In the lab, unstrained HgTe (F-43m) shows a volume of 34.01 Å³/atom (diffraction). Stillinger-Weber (force field) gives HgTe in F4̄3m (+1.2% biaxial strain in the (001) plane) a volume of 34.0 Å³ per atom.

HSE gives Mg₅S₄Te in I4̄m2 a mean electron mass of 0.28 electron masses.

Experimentally, unstrained AlCu2Ti (Fm-3m) has a volume of 13.66 Å³/atom (diffraction). HSE gives L21 AlCu₂Ti (-1.5% uniaxial strain along [110]) a volume of 13.5 Å³ per atom.

PET-OMat-S (machine-learned potential) predicts that La₂Ag₂SiGa in P3m1 has a bulk modulus of 62 GPa.

WC gives Cr₂B in I4/mcm a density of states within about 0.4 eV of the Fermi level of 0.830 states/eV per atom.

r²SCAN gives Al₂BaO₄ in C2 (remark: doubtful) a static permittivity of 12.6.

GGA-PBEsol gives MgCu₂GeS₂Te₂ in Fmm2 (on the lattice of Cu2CdGeS2Te2) a lowest optical phonon at the zone centre (negative if imaginary) of 52.22 cm⁻¹.

DFT-LDA predicts that SnCaAg₂Cl₆ in R3 (remark: doubtful) has a hole mass (harmonic mean over directions) of 1.201 m_e.

GGA-PBEsol predicts that Zn₂MgBeS₄ in P4̄2m (-1% biaxial strain in the (100) plane) has a computed band gap of 2.88 eV.

HSE06+D3(BJ) predicts that HfPt3S8 in P-3m1 (+3% biaxial strain in the (0001) plane) (remark: without LO-TO splitting) has a top optical phonon of 355 cm⁻¹.

MACE-MPA-0 (machine-learned potential) predicts that spinel In₂MgSe₄ has an energy of formation of -0.72 eV per atom.

r2SCAN-L gives CdPb₂Se₂Te in P3̄m1 (remark: doubtful) a mean electron mass of 0.24 electron masses.

GGA-PBEsol gives Ge₂SnN₄ in R3m a volume of 11.1 Å³ per atom.

SCAN gives K₂RbCsO₄ in C2 (remark: doubtful) a hole mass (harmonic mean over directions) of 6.404 m_e.

HSE predicts that GaAl₂Zn₆V₃ in C2/m (-2.25% biaxial strain in the (001) plane) has a computed band gap of 0.00 eV.

GGA-PBEsol gives Sr₆SiGeO₂ in Imm2 a shear modulus (Hill average) of 24.65 GPa, a Young's modulus (Hill average) of 63.58 GPa, a highest zone-centre vibration of the computed cell of 344.7 cm⁻¹, an energy of mixing from Sr3SiO and Sr3GeO in the Imma structure of 0.061 meV/atom, a Poisson's ratio (Hill average) of 0.290 and a longitudinal speed of sound in a polycrystal of 4.357 km/s.

MACE-MPA-0+D3(BJ) (machine-learned potential) predicts that Cd₂MgO₃ in Cc has a volume of 14.9 Å³ per atom.

HSE12s predicts that TiZrPSe₂ in P2/m has a density of states within about 0.4 eV of the Fermi level of 0.300 states/eV per atom.

DFT-LDA gives Sn₂ZrS₂Se₄ in P3m1 a mean electron mass of 0.47 electron masses.

GGA-PBEsol predicts that InLaSe₂ in Amm2 (on the lattice of LaInTe2) has a mean distance to the nearest neighbour of 2.951 Å and a mean distance from the Se site to its first shell of neighbours of 3.182 Å.

GGA-PBEsol predicts that Mg3TiRh4 in P4/mmm has a lowest optical phonon at the zone centre (negative if imaginary) of 121.2 cm⁻¹.

r²SCAN gives TiO₂-B a shortest distance from Ti to its first shell of neighbours of 1.764 Å and a longest distance from Ti to its first shell of neighbours of 2.132 Å.

rev-vdW-DF2 predicts that Cu₃RuY₄ in P4/mmm has a volume of 20.3 Å³ per atom.

GGA-PBEsol gives AgNi₂Ru in R3̄m a lowest optical phonon at the zone centre (negative if imaginary) of 70.69 cm⁻¹.